Computed values

- hexagonal diamond Si in P63/mmc, Au substituting for Si, 1 in 48: HSE06 hybrid DFT substitution energy 2.0 eV
- Zr3TaC2N2 in R-3m, (11-20) surface, 4.8 Å film: r2SCAN meta-GGA calculated band gap 0.0 eV
- Al2B3As3Sb2(010) in Imm2, No. 44, 7.5 Å thin film: HSE06 hybrid DFT (remark: doubtful: it includes the strain energy of another functional's geometry) surface energy 0.9 J/m2
- BaFeCoP2 in I-4m2, No. 119: HSE06 hybrid DFT calculated band gap 0.0 eV
- Ga2STe2 in Imm2, (100) surface, 6.2 Å film: HSE06 hybrid DFT surface energy 0.3 J/m2
- SnGe4S2Se3 in R3m, No. 160: HISS calculated band gap 0.4 eV
- barium iridium trioxide in P63mc, No. 186: BEEF-vdW volume 16 Å³/atom; vs experiment: BaIrO3 (Pm-3m): volume 13.79 Å³/atom (diffraction)
- B20 nickel monosilicide in P213, No. 198, point defect Be(Si), 6.25% Be-doped: r2SCAN meta-GGA lattice constant a 4.441 Å, mean distance from the doped site to its 7 nearest neighbours 2.396 Å, change in volume per atom -1.621 %
- NiCu2Al in P4/mmm, No. 123: SevenNet-l3i5 (machine-learned potential) formation energy -0.3 eV/atom
- Cu4ScInAl2S4Se4 in C2, No. 5: r2SCAN meta-GGA mean electron effective mass 0.21 m_e
- Zr2Ga in P63/mmc, No. 194, neutral point defect Zr(i), in the gallium-rich limit, using a cell of 36 atoms: TM (remark: doubtful: it includes the strain energy of another functional's geometry) formation energy 5.2 eV
- ZnGaNO in Pmc21, (010) surface, 16.7 Å film: LAK ionization energy 6.0 eV
- Co2AgAl in P3m1, (11-20) surface, 8.1 Å film: r2SCAN meta-GGA surface energy 1.3 J/m2
- Nb4W3 in P1, neutral Nb vacancy (site 2 of 4), 35-atom cell, W-rich: BEEF-vdW (remark: doubtful: it includes the strain energy of another functional's geometry) formation energy 4.0 eV
- ditantalum pentoxide in Pbam, No. 55, neutral point defect Va(O) (site 1 of 3), periodic cell with 28 atoms: HSE06@PBE calculated widest gap near the Fermi level 3.486 eV, calculated gap between filled and empty levels 1.169 eV; vs experiment: undoped Ta2O5 (orthorhombic): band gap 4.1 eV
- Mg2ScCu in C2/m, No. 12, point defect Cd(Mg) (12-fold site), substitution level 1/16: DFT-LDA density of states within about 0.4 eV of the Fermi level 0.689 states/eV per atom